O9 Te1 W2 (Cmmm), under 5 GPa pressure by GGA-PBE -> average volume per atom 14.8 Å3/atom
trigonal Se by PBEsol+D3(BJ) (remark: doubtful: it relaxed to a cell whose proportions differ from the given one's by over 8%) -> average volume per atom 22.3 Å3/atom [observed: volume = 27.10 Å³/atom (diffraction)]
S2 Se1 Zn3 (Cm), ordered Cm structure by PET-OMAD-S (machine-learned potential) -> enthalpy of formation -0.77 eV per atom
InBN2 (Cm) by GGA-PBEsol -> calculated VBM–CBM gap 0.00 eV
Pb4 S5 Se2 Sn3 (R3m), (0001) plane strained biaxially by -3%, remaining dimensions unchanged by GGA-PBE -> E(ε) − E(0) 18.80 meV/atom, mean in-plane normal stress in the tension-positive convention -3.892 GPa
Ga3PAs2 (P3m1) by RPBE -> harmonic average of the effective mass of holes over crystal directions 0.110 m0
Ge1 N4 Si2 Zn1 (I-4) by MACE-MPA-0 (machine-learned potential) -> enthalpy of formation -0.51 eV per atom
Ba3 Hf2 O9 Zr1 (P4/mmm), biaxial ε_∥ = +1%, (001) plane by GGA-PBEsol -> conduction-band effective mass 0.51 m0